First-principles data

Crystal & Space group & System & Method & Remark & Result & experiment \\
\hline
Ti2CoNiSi2 & Pmn21 & (100) surface, 5.5 Å film & PW91 & - & work function 4.20 eV & - \\
trigonal ordered Mg$_{0.25}$Zn$_{0.75}$O & P3m1 & neutral zinc vacancy (site 6 of 6), 48-atom cell & GGA-PBEsol & doubtful: the moment doesn't fit the electron count, so bands are partly filled on this k-mesh & calculated widest gap near the Fermi level 0.817 eV; calculated gap between filled and empty levels 0.000 eV & Mg0.25Zn0.75O (alloy, wurtzite, P63mc): band gap 3.8 eV (film, 300 K, optical absorption) \\
rhombohedral graphite (C) & R$\bar{3}$m & free-standing 2D crystal, 2 layers & HSE & doubtful & work function 4.34 eV & C (graphene, P63/mmc): work function 4.6 eV (monolayer) \\
ScBi$_{2}$SbTe$_{6}$ & - & gallium on the bismuth site (site 2 of 2) in a sheet, 1 in 4 & GGA-PBE & doubtful & ionization energy 4.97 eV & - \\
triclinic ordered BiSbSe$_{0.5}$Te$_{2.5}$ & P$\bar{1}$ & magnesium on the bismuth site, 1 in 6 & PET-MAD-S 1.6+D3(BJ) (machine-learned potential) & - & substitution energy -1.45 eV & - \\
trigonal RuIrCo & P3m1 & (11$\bar{2}$0) slab, 3.9 Å film & LDA & - & mean distance to the nearest neighbour 2.395 Å; distance between the film's outermost nuclei 2.460 Å; shortest distance between two atoms 2.242 Å & - \\
Ti2TaRuAl8 & Amm2 & neutral Al-on-Ti antisite (site 1 of 2), 36-atom cell & r²SCAN & - & density of states within about 0.4 eV of the Fermi level 0.486 states/eV per atom & - \\
monoclinic ordered Ge$_{0.5}$SiSn$_{0.5}$C & Cm & - & GGA-PBE & - & density of states within about 0.2 eV of the Fermi level 0.094 states/eV per atom & - \\
cubic SnSTe & F$\bar{4}$3m & (001) slab, 5.6 Å film & GGA-PBEsol & - & work function 4.74 eV & - \\
rhombohedral Al$_{2}$NP & R$\bar{3}$m & - & optB88-vdW & - & density of states within about 0.4 eV of the Fermi level 0.184 states/eV per atom & - \\
monoclinic SnPtS$_{4}$ & P2/m & free-standing 2D crystal, 1 layer & vdW-DF-cx & - & electron affinity 4.98 eV & - \\
O1-NiO2 & P-3m1 & sheet, 1 layer & LDA+U & - & calculated smallest direct gap 1.870 eV & - \\
monoclinic ordered Sn$_{0.1}$Ge$_{0.1}$Si$_{0.8}$C & Pm & - & revPBE & doubtful & mean electron mass 0.38 m_e & - \\
MnP-type PdSi & Pnma & (100) slab, 8.4 Å film & GGA-PBEsol & - & calculated band gap 0.00 eV & bulk PdSi (B31, Pnma): band gap 0 eV (a metal, no gap) \\
rhombohedral HfSiC$_{2}$ & R3m & under +2.25% of biaxial strain in the (0001) plane (on the ordered crystal's own axes) & HSE06@PBE & - & calculated widest gap near the Fermi level 2.149 eV; calculated gap between filled and empty levels 2.149 eV & - \\
B2 RuAl & Pm$\bar{3}$m & iron on the ruthenium site, 1 in 16 & GGA-PBEsol & - & substitution energy 0.45 eV & - \\